Calculated properties

- Co3Pd in Imm2, spins ferromagnetic: DFT (PBEsol) magnetic moment 1.38 Bohr magnetons per atom
- Mn-Fe-Co-Pt compound MnFeCoPt in Pmm2: SCAN magnetic moment 0.20 Bohr magnetons per atom
- Ni2PClBr2, sheet, +1.5% in-plane uniaxial strain perpendicular to the shortest lattice vector: DFT (PBEsol) magnetic moment 0.19 Bohr magnetons per atom
- Fe-Co-Ni compound Fe4CoNi in Amm2, shear strain of +2.25% between the [010] and [100] directions: DFT (r2SCAN) magnetic moment 2.34 Bohr magnetons per atom
- MgNi11O16 in C222: PBE+U magnetic moment 0.50 Bohr magnetons per atom
- NiAs-type CrSb in P63/mmc, spins ferromagnetic: DFT (LDA) magnetic moment 1.33 Bohr magnetons per atom
- CuSO4 in F-43m: hybrid DFT (HSE06) magnetic moment 0.17 Bohr magnetons per atom
- Heusler Cu2CoSn, at 2 GPa: DFT (PBEsol) magnetic moment 0.19 Bohr magnetons per atom
- Cu4SnSiO8 in F-43m: DFT (PBE) magnetic moment 0.29 Bohr magnetons per atom
- calcium nickel antimonide Ca5Ni2Sb6 in Pbam: DFT (PBE) magnetic moment 0.00 Bohr magnetons per atom
- CaMn2PAs in P3m1, at 4 GPa: DFT (LDA) magnetic moment 0.10 Bohr magnetons per atom
- Fe2PtPdNi8 in P2/m: DFT (LDA) magnetic moment 0.95 Bohr magnetons per atom
- Ru-Fe-Ni compound Ru2FeNi in C2/m: DFT (PBEsol) magnetic moment 0.52 Bohr magnetons per atom
- Fe2CO in R-3m: DFT (LDA) magnetic moment 0.91 Bohr magnetons per atom
- NiPt in R-3m: DFT (LDA) magnetic moment 0.48 Bohr magnetons per atom; vs observed: Ni0.5Pt0.5 (alloy, Fm-3m): saturation moment per atom = 0.22 μB (average moment per atom)
- gadolinium silver silicide GdAg3Si2 in P6/mmm: DFT (PBEsol) magnetic moment 1.22 Bohr magnetons per atom
- Fe-Zn compound Fe3Zn in Pm-3m: WC magnetic moment 1.64 Bohr magnetons per atom
- iron lanthanum bismuth oxide FeLa2BiO6 in R-3, +1.6% axial strain in the [1-100] direction: DFT (PBEsol) magnetic moment 0.50 Bohr magnetons per atom
- FeGeO3 in C2/c, -1.5% biaxial strain in the (001) plane: DFT (PBE) magnetic moment 0.80 Bohr magnetons per atom
- Mo-Fe compound MoFe in Cmme: DFT (PBE) magnetic moment 1.05 Bohr magnetons per atom
- lithium chromium manganese oxide LiCrMn3O8 in R3m: PBE+U magnetic moment 0.92 Bohr magnetons per atom
- Y2CoTiO6 in Fm-3m, on the lattice of La2CoTiO6: hybrid DFT (HSE06) (remark: doubtful: the run may have ended in a false, metastable or unconverged electronic or spin state) magnetic moment 0.10 Bohr magnetons per atom
- manganese iron arsenide MnFeAs in P4/nmm: DFT (r2SCAN) magnetic moment 0.00 Bohr magnetons per atom
- Ca2LaRuO6 in R-3: HSE06@PBE magnetic moment 0.30 Bohr magnetons per atom
- Mn2AsBr in P3m1: hybrid DFT (HSE06) magnetic moment 0.00 Bohr magnetons per atom
- spinel MnIn2O4, -1.5% equibiaxial strain in (001): DFT (PBE) magnetic moment 0.00 Bohr magnetons per atom
- potassium cobalt fluoride KCoF3 in P4/mmm, +1.6% axial strain in the [110] direction: DFT (LDA) magnetic moment 0.00 Bohr magnetons per atom
- PdCo2RuGe2 in P-6m2, at 5 GPa: DFT (PBE) magnetic moment 0.31 Bohr magnetons per atom
- barium titanium ruthenium oxide Ba2TiRuO6 in P4/mmm, +0.5% equibiaxial strain in (100): DFT (PBE) (remark: doubtful) magnetic moment 0.07 Bohr magnetons per atom
- LiSbCr4O8 in Imm2: DFT (r2SCAN) magnetic moment 0.00 Bohr magnetons per atom
- Pd-Ni compound PdNi in R-3m, cell parameters taken from CoNi: DFT (LDA) magnetic moment 0.43 Bohr magnetons per atom
- Y-Fe-Ga-Bi compound YFe3GaBi in P-6m2, under uniaxial strain of +3% in the [1-100] direction, other dimensions fixed: DFT (PBEsol) magnetic moment 0.00 Bohr magnetons per atom